In3Ga2P2Bi3 [C2, no. 5] by PBEsol => formation energy -0.04 eV atom⁻¹
ZrRuAl2 [F-43m, no. 216] by r2SCAN => formation energy -0.58 eV atom⁻¹
GdInAl3 [I4mm] by PBEsol (remark: not the ground state) => formation energy -0.21 eV atom⁻¹
Y2Pt3PdZn2 [P3m1, no. 156] by PBEsol => formation energy -0.91 eV atom⁻¹
Mg3S2Se [Immm, no. 71] by PBEsol+D3(BJ) => formation energy -1.52 eV atom⁻¹
Ta2W2Mo [C2/m, no. 12] by vdW-DF-C09 => formation energy -0.10 eV atom⁻¹
MgCd2Sn2Se5 [R3m, no. 160] by rMS-RPBEl => formation energy -0.52 eV atom⁻¹
Zr3In [Pmmm, no. 47] by PBEsol => formation energy -0.22 eV atom⁻¹
In5N3As2 [R3m, no. 160] by r2SCAN => formation energy 0.00 eV atom⁻¹
Ti6FeRuRh4 [I4/mmm, no. 139] by SevenNet-l3i5 (machine-learned potential) (remark: doubtful: it relaxed to a cell whose proportions differ from the given one's by over 8%) => formation energy -0.73 eV atom⁻¹
ZrTiN2O [C2/m, no. 12] by PBEsol => formation energy -2.12 eV atom⁻¹
KCuS [P63/mmc, no. 194] by r2SCAN => formation energy -0.85 eV atom⁻¹
Hf3SeS2 [Cmcm, no. 63] by SOGGA11 => formation energy -1.45 eV atom⁻¹
KZn2GaSe4 [I-4, no. 82] by PBEsol => formation energy -0.61 eV atom⁻¹
Pt3Cu [P4/mmm, no. 123] by rev-vdW-DF2 => formation energy -0.06 eV atom⁻¹
Mg5Ag3 [Cmmm, no. 65] by rev-vdW-DF2 (remark: doubtful: it includes the strain energy of another functional's geometry) => formation energy -0.18 eV atom⁻¹
Cu4LiI5 [R-3m] by PET-OMat-S (machine-learned potential) => formation energy -0.27 eV atom⁻¹
CdSnAsBi [I212121, no. 24] by BEEF-vdW (remark: doubtful: it includes the strain energy of another functional's geometry) => formation energy 0.02 eV atom⁻¹
ZnIn2GeN4 [I-42m] by r2SCAN => formation energy -0.17 eV atom⁻¹
TiAg2 [I4/mmm] by PBEsol => formation energy 0.01 eV atom⁻¹
ScPdAs [F-43m] by SevenNet-l3i5+D3(BJ) (machine-learned potential) => formation energy -1.02 eV atom⁻¹
SrZn2GaSi [I4mm, no. 107] by HSE06 (remark: doubtful: it includes the strain energy of another functional's geometry) => formation energy -0.36 eV atom⁻¹
α-gallium oxide by PBEsol+D3(BJ) (remark: doubtful: it includes the strain energy of another functional's geometry) => formation energy -1.98 eV atom⁻¹ [lab value: Ga2O3 (C2/m): formation enthalpy -1089 kJ/mol (298 K, Kubaschewski thermochemical tables)]
CsCdAs [C2/m, no. 12] by LDA (remark: doubtful: it includes the strain energy of another functional's geometry) => formation energy -0.31 eV atom⁻¹
BaSrWAlO6 [F-43m, no. 216] by RPA@r2SCAN => formation energy -2.94 eV atom⁻¹
Cu2Sn3 [P-3m1, no. 164] by r2SCAN-L => formation energy 0.16 eV atom⁻¹
SrCo2CuO4 [P4/mmm, no. 123] by r2SCAN (remark: doubtful) => formation energy -1.41 eV atom⁻¹
In5As3Sb2 [Imm2] by BEEF-vdW => formation energy -0.16 eV atom⁻¹
Nb3VS10 [Pm, no. 6] by rVV10 => formation energy -0.83 eV atom⁻¹
BaAgBiS3 [P21/m, no. 11] by PET-MAD-S 1.6 (machine-learned potential) => formation energy -1.08 eV atom⁻¹
K4LiI5 [R-3m, no. 166] by r2SCAN+SOC (remark: doubtful: it includes the strain energy of another functional's geometry) => formation energy -1.72 eV atom⁻¹
Mo3Al2GaSb3 [Fmm2, no. 42] by vdW-DF => formation energy 0.09 eV atom⁻¹